Calculated properties

Crystal, Space group, Functional, Result, experiment
hcp Re, P63/mmc, PBEsol + SOC, plasma energy ħω_p 6.4 eV; RMS Fermi speed 0.59 ×10⁶ m/s; N(EF) for both spins 0.65 per eV per atom; electron–phonon coupling constant λ 0.52; transport electron-phonon coupling constant 0.50; median phonon energy weighted by α_tr²F(ω)/ω 16 meV, "electron–phonon coupling constant = 0.46 (by McMillan's formula, McMillan formula from Tc and Debye temperature)"
WP2 (tungsten diphosphide), "Cmc21, #36", PBEsol + SOC, plasma frequency along the a axis 2.3 eV; plasma frequency along the b axis 1.9 eV; plasma energy along the c axis 2.5 eV, -
Ca3Rh8B6, "Fmmm, #69", DFT (r2SCAN), plasma energy ħω_p 3.4 eV; RMS Fermi speed 0.46 ×10⁶ m/s; ħω_ln 25 meV; ħω̄_2 37 meV; electron-phonon coupling constant λ times mean square phonon energy 460 meV²; phonon energy ħω where cumulative λ(ω) reaches λ/2 21 meV, -
CuAgAu2, P4/mmm, DFT (r2SCAN), plasma frequency along the a axis 8.9 eV; plasma energy along the c axis 7.7 eV, -
CaPdCd, "Pnma, #62", DFT (r2SCAN), plasma frequency along the a axis 4.6 eV; plasma frequency along the b axis 5.0 eV; plasma energy along the c axis 4.7 eV, -
Cu2Cd Laves phase, P63/mmc, DFT (r2SCAN), plasma frequency along the a axis 7.3 eV; plasma energy along the c axis 6.6 eV, -
Ni3Pt, "I4/mmm, #139", DFT (PBEsol), majority-spin plasma energy 3.9 eV; majority-spin density of states at the Fermi level 0.23 per eV per atom; λ (majority spin) 0.089; transport EPC parameter in the majority spin channel 0.095; spin-resolved plasma frequency (minority channel) 3.9 eV; minority-spin DOS at EF 1.48 per eV per atom, -
Ti2Ag, I4/mmm, DFT (r2SCAN), plasma energy ħω_p 4.0 eV; RMS Fermi speed 0.45 ×10⁶ m/s; ħω_ln 16 meV; ħω̄_2 21 meV; electron-phonon coupling constant λ times mean square phonon energy 130 meV²; phonon energy ħω where cumulative λ(ω) reaches λ/2 18 meV, -